Formula & Symmetry & Case & Functional & Remark & Work function Φ [eV] & lab value \\
\hline
C1 Si1 (11$\bar{2}$0) surface & P3m1 & 6.2 Å film & DFT-PBEsol & doubtful & 4.82 & C1 Si1 (phase not stated): work function = 3.5 eV (apparent (Richardson) work function, thermionic emission) \\
WC-type TaC & P-6m2 & (11-20) surface, 10.6 Å film & DFT-PBE & - & 4.06 & TaC (Fm-3m): work function = 3.7 eV (vacuum work function) \\
Hf1 Mo1 Si1 (100) surface & Pnma & 3.5 Å film & DFT-PBE & - & 3.39 & - \\
Au1 Cd2 Cu1 Pb2 (110) surface & F222 & 4.8 Å film & revPBE+D3(BJ) & - & 4.06 & - \\
N1 Ta1 & - & (11$\bar{2}$0)-oriented film, about 7 Å thick & HSEsol & doubtful: this k-mesh is coarse for a metal & 4.73 & - \\
β-Sn$_{3}$N$_{4}$ (0001) surface & P6$_{3}$/m & 8.7 Å film & DFT-PBE & - & 5.72 & - \\
Ag1 Au5 & - & (110)-oriented film, about 8 Å thick ({210} on the underlying cubic axes) & DFT-r2SCAN & - & 4.80 & - \\
Hf1 Zn1 Zr1 & - & (110)-oriented film, about 9 Å thick, with Mg for the outermost Zn & RPBE & - & 4.04 & - \\
α-Ti (0001) surface & - & 13.7 Å film & DFT-PBEsol & - & 4.51 & work function = 4.45 eV ((0001) face) \\
As3 Nb4 P1 (010) surface & Cm & 8.5 Å film & DFT-r2SCAN & - & 4.49 & - \\
Ag2 Au1 (0001) surface & P$\bar{3}$m1 & 14.5 Å film & revPBE & - & 4.36 & - \\
Ta1 Ti1 (010) surface & Cmmm & 18.6 Å film & DFT-PBE & - & 4.52 & - \\